| Crystal | Symmetry | System | Functional | Remark | Result | experiment |
|---|---|---|---|---|---|---|
| tetragonal potassium metaniobate | - | +2% uniaxial strain along [001] | DFT (PBEsol) | without LO-TO splitting | top zone-centre optical mode 621 1/cm | unstrained KNbO3 (orthorhombic perovskite, Amm2): highest zone-centre phonon 600 cm⁻¹ (ceramic, 300 K, Raman) |
| Al₂Hf₂O₇ | C2/m, no. 12 | - | r2SCAN+D3(BJ)-ATM | - | electron band mass 0.61 m0 | - |
| Sc₂YGaN₄ | C2/m, no. 12 | - | hybrid DFT (HSE06) | without LO-TO splitting | top zone-centre optical mode 659 1/cm | - |
| TiNb₆Ga | Amm2, no. 38 | - | optB88-vdW | - | mean atomic volume 17.7 Å^3/atom | - |
| Sn2Cd2SeTe3 | R3m | - | r2SCAN+rVV10+SOC | doubtful: it includes the strain energy of another functional's geometry | E_f -0.37 eV/atom | - |
| EuCa₃Zn₂ | P4mm, no. 99 | - | DFT (r2SCAN) | - | incompressibility 25 GPa | - |
| BaLaAg2Sb2 | P-3m1 | - | DFT (PBEsol) | - | DOS within ~0.2 eV of EF 0.581 states/eV per atom; G_Hill 28.65 GPa; E_Hill 73.35 GPa; second-order elastic constant C11 116.7 GPa; second-order elastic constant C12 42.06 GPa; second-order elastic constant C13 40.74 GPa | - |
| rhombohedral barium metatitanate | - | -0.8% uniaxial strain along [1-100] | DFT (r2SCAN) | - | theoretical VBM–CBM gap 2.59 eV | unstrained BaTiO3 (tetragonal, P4mm): band gap 3.2 eV |
| RuCuAl₆ | Fm-3m, no. 225 | - | HSE03 | - | theoretical VBM–CBM gap 0.00 eV | - |
| TaTiW3 | I4mm | - | DFT (PBEsol) | - | c-axis resistivity–mean free path product 9.895 10⁻¹⁶ Ω m²; Poisson's ratio νH in the Hill approximation 0.349; polycrystalline longitudinal sound velocity 4.649 km/s; transverse wave speed cT in a polycrystalline solid 2.242 km/s; ΘD (elastic) 298.0 K | - |
| Cu₂ZnTiS₂Se₂ | Fmm2, no. 42 | - | hybrid DFT (HSE06) | - | mean atomic volume 20.7 Å^3/atom | - |
| ScHfN₂ | P6₃/mmc, no. 194 | - | hybrid DFT (HSE06) | doubtful: it includes the strain energy of another functional's geometry | energy difference ΔE with respect to the P4/mmm phase 87.86 meV/atom | - |